Crystal & Space group & Case & Theory & Average volume per atom [A^3/atom] & observed \\
\hline
In$_{2}$NaKI$_{4}$ & P2/m & - & DFT-r2SCAN & 41.3 & - \\
TiRhCu & C2/c & - & DFT-PBEsol & 13.6 & - \\
monoclinic NbAlO$_{4}$ & - & - & DFT (LDA) & 11.5 & - \\
WTa$_{2}$SiC$_{4}$ & P3m1 & +1.6% isotropic strain within the (0001) plane & r2SCAN+SOC & 13.1 & - \\
InTe & C2/m & - & rVV10 & 36.5 & InTe (Fm-3m): volume 29.22 Å³/atom (diffraction) \\
RbInC2O6 & R-3 & - & optB86b-vdW & 14.1 & - \\
NiV$_{5}$ & P2/m & +1% isotropic strain within the (001) plane & r2SCAN+rVV10 & 12.7 & - \\
PtIn & P63/mmc & - & OFR2 & 20.1 & - \\